Calculated properties

Calculations on Rb2KRhCl6 (rubidium potassium rhodium chloride) (space group #164) with HSEsol yield a volume of 32.2 A^3/atom.

Calculations on Mg2HgSe3 (magnesium mercury selenide) (space group #9) with the study of doping limits (r2SCAN, against HSE06's band edges) yield a depth of the n-type pinning level below the bottom of the conduction band of -0.14 eV, a p-type Fermi level limit above E_v of 0.34 eV and a lower of the two doping limits, each measured into the gap from its band edge of -0.14 eV.

With r²SCAN, we obtain for Sc2CoIr5B2 (scandium cobalt iridium boride) (space group #127) a modulus of elasticity in shear of 113 GPa and a Young's modulus of 294 GPa.

With r²SCAN, we obtain for Fe2TiO5 (space group P-1) a volume of 11.4 A^3/atom. In experiments on Fe2TiO5 (C2/c), the volume is 10.43 Å³/atom (diffraction).